Computed values

La3LuN2Se2F2 (Cm) was studied in PET-MAD-S 1.6 (machine-learned potential), where its volume equals 21 Å³ per atom. Ba3ZnO (Pm-3m) was studied in DFT (PBEsol), where its lowest optical phonon at the zone centre (negative if imaginary) equals 17.74 cm⁻¹. Within r2SCAN+rVV10, In₂PbSn (I4̄m2, no. 119) is found to have a volume of 27 Å³ per atom. Within HSE06 hybrid DFT, Al₂CaO₄ (P2₁/m, no. 11) (-0.8% biaxial strain in the (001) plane) is found to have a volume of 10 Å³ per atom. When unstrained Al2CaO4 (P21/c) is measured, the volume is 12.73 Å³/atom (diffraction). Ni₂PtTe₆ (R3̄, no. 148) was studied in DFT (PBEsol), where its bulk modulus equals 65 GPa. NTaTi (P4/mmm, no. 123) was studied in SCAN+rVV10, where its density of states within about 0.2 eV of the Fermi level equals 0.328 states/eV per atom and its mean Fermi velocity equals 3.904 10⁵ m/s. Within HISS, Ca₂GaSi (Amm2, no. 38) is found to have a density of states within about 0.2 eV of the Fermi level of 0.208 states/eV per atom and a mean Fermi velocity of 6.101 10⁵ m/s. C₃GeSnTa₃ (Amm2, no. 38) was studied in PET-OMat-S (machine-learned potential), where its formation energy equals 0.4 eV per atom. Hf₃InZn₂ (P4/mmm, no. 123) (+1% uniaxial strain along [001]) was studied in r2SCAN meta-GGA, where its lattice constant a equals 3.028 Å, its lattice constant c equals 12.41 Å, its density equals 11.40 g/cm³, its mean distance to the nearest neighbour equals 2.895 Å, its shortest distance from In to its first shell of neighbours equals 3.028 Å and its longest distance from In to its first shell of neighbours equals 3.183 Å. Ge₃S₃SeSn₃Te₂ (Cm, no. 8) was studied in r2SCAN meta-GGA, where its mean distance from Te to its 3 nearest neighbours equals 2.836 Å and its mean distance from Se to its 3 nearest neighbours equals 2.606 Å. Ru5Ni (P-6m2) was studied in AM05, where its formation energy equals 0.0 eV per atom. BaRaTe6 (P-4) was studied in r2SCAN meta-GGA, where its formation energy equals -1.1 eV per atom. Within optB86b-vdW, La2ScSi2 (Immm) is found to have a density of states within about 0.2 eV of the Fermi level of 1.026 states/eV per atom. Within HSE06+BSE, cubic SrF2 (Fm-3m) is found to have a binding energy of the lowest direct exciton of 1.287 eV, an energy of the lowest bright exciton of 7.828 eV and a refractive index at 589 nm with excitons of 1.562. Measurements on it find a refractive index of 1.4371 (at 632.8 nm). Within OFR2, Ta4RhCu (Cmmm) is found to have a density of states within about 0.2 eV of the Fermi level of 0.970 states/eV per atom. Within HSE03, Sn2CuIn (P4/mmm) (on the lattice of Ag2CuIn) (remark: doubtful) is found to have a mean Fermi velocity of 10.72 10⁵ m/s.